DFT results

MgTiPt6 in P4/mmm, no. 123 by DFT-r2SCAN → electron-phonon resistivity at 300 K 18.8 μΩ cm
2H-WSe2 in P6_3/mmc, no. 194 by optB88-vdW → min. optical phonon freq. at Γ (imag. as negative) 23.32 cm-1
HfGa7 in Fm-3m, no. 225 by r2SCAN+SOC → electronic density of states near the Fermi level (within about 0.2 eV) 0.438 states/eV per atom
In2Ga4P3Bi3 in P3m1, no. 156 by DFT-r2SCAN (remark: without LO-TO splitting) → maximum zone-center phonon frequency (no LO-TO splitting) 340 cm-1
SrCa3Cu in Pm-3m, no. 221, same cell size and shape as SrCa3Pt by DFT-r2SCAN → average nearest-neighbor distance ⟨dNN⟩ 3.095 Å, average Cu-site bond length (6 nearest neighbors) 2.858 Å
ordered Mg0.75Zn0.25O in P4/mmm, no. 123, -3% [100] uniaxial strain by DFT (LDA) → strain-induced change in total energy 8.653 meV atom⁻¹, uniaxial stress (tension positive) -10.04 GPa
AlAsSiO in P4/nmm, no. 129 by DFT-PBEsol → ΔEf -0.97 eV atom⁻¹
NbNiSn in F-43m, no. 216 by DFT-r2SCAN → min. optical phonon freq. at Γ (imag. as negative) 192.3 cm-1
Ti4ZnInO2 in P-6m2, no. 187 by DFT-PBEsol → min. optical phonon freq. at Γ (imag. as negative) 75.07 cm-1
RuMo5Al2 in P-4m2 by SevenNet-0 (machine-learned potential) → ΔEf -0.29 eV atom⁻¹
InGa5TlSb7 in R3m by DFT-r2SCAN → volume 30.9 Å³/atom
SrGe2Te3 in P-3m1, no. 164 by DFT-PBEsol (remark: without LO-TO splitting) → maximum zone-center phonon frequency (no LO-TO splitting) 163 cm-1
CaZrPt2Al in I-4m2, no. 119 by DFT-r2SCAN → density 8.738 g cm⁻³, average nearest-neighbor distance ⟨dNN⟩ 2.769 Å, a 4.231 Å, c 11.65 Å, average Zr-site bond length (8 nearest neighbors) 2.819 Å
MgCd2S3 in Immm, no. 71, +3% shear, axes [010] and [001] by DFT-PBEsol → calculated band-gap energy 0.57 eV
YZrAl4 in F-43m, no. 216 by PBEsol+SOC → electronic density of states near the Fermi level (within about 0.2 eV) 0.370 states/eV per atom
rock-salt MgSe, -0.75% [111] uniaxial strain by PBE0-1/3 → calculated band-gap energy 3.86 eV [expt.: unstrained MgSe (zinc blende, F-43m): band gap 4.05 eV (300 K)]
Rh2SnPb3 in Pn-3m, no. 224 by DFT-r2SCAN → calculated band-gap energy 0.00 eV
ordered Ba2Sb0.5P0.5 in P4/mmm, no. 123 by DFT-r2SCAN → calculated band-gap energy 0.00 eV
PdB in Cmcm, no. 63 by DFT-r2SCAN → electronic density of states near the Fermi level (within about 0.2 eV) 0.352 states/eV per atom, ⟨vF⟩ 5.781 10⁵ m/s, direction-averaged Drude plasma frequency 5.994 eV, (ρλ)_avg over directions 9.587 10⁻¹⁶ Ω m²
IrNiSn4 in R-3m, no. 166 by HSE12s → min. optical phonon freq. at Γ (imag. as negative) 66.14 cm-1
WFe2ScN in P4/mmm, no. 123 by PBEsol+DMFT → maximum PM-phase persistent d-shell moment 1.395 μ_B, largest instantaneous d-shell magnetic moment 2.162 μ_B, mass enhancement m*/m 2.733
zircon-type HfSiO4, +1.5% shear, axes [110] and [001] by DFT-r2SCAN (remark: without LO-TO splitting) → maximum zone-center phonon frequency (no LO-TO splitting) 1033 cm-1 [expt.: unstrained HfSiO4 (I41/amd): highest zone-centre phonon 1022 cm⁻¹ (powder, Raman spectroscopy)]
Na2HgSiS2Se2 in Fmm2, no. 42 by DD-PBE0 → calculated band-gap energy 2.02 eV
Cd2HgS2Te in Cm, no. 8 by DFT-HSE06 → volume 28.6 Å³/atom
Cs2SrCdBi2 in P-4m2, no. 115 by HSE12 → electron band mass 0.11 m0
MgInNO in Pmc21 by DFT-r2SCAN → min. optical phonon freq. at Γ (imag. as negative) 80.83 cm-1
Mg3Zn2S2SeTe2 in Cm, no. 8 by LDA+U (remark: doubtful) → orientationally averaged effective hole mass (harmonic average) 0.623 m0
Hf4Ga2CN in P-3m1, no. 164 by PET-MAD-S 1.6 (machine-learned potential) → B0 148 GPa
Hg4CdSSe4 in Imm2, no. 44 by PET-OMAD-S (machine-learned potential) → volume 27.9 Å³/atom
Fe2AlSi in P4/mmm, no. 123, (100) biaxial strain, ε = -3.6% by DFT-PBEsol → calculated band-gap energy 0.00 eV
Zr2AgAl3 in R-3m, no. 166 by DFT (LDA) → electronic density of states near the Fermi level (within about 0.2 eV) 0.863 states/eV per atom
MgTiIrGa in F-43m by M05 → calculated band-gap energy 2.45 eV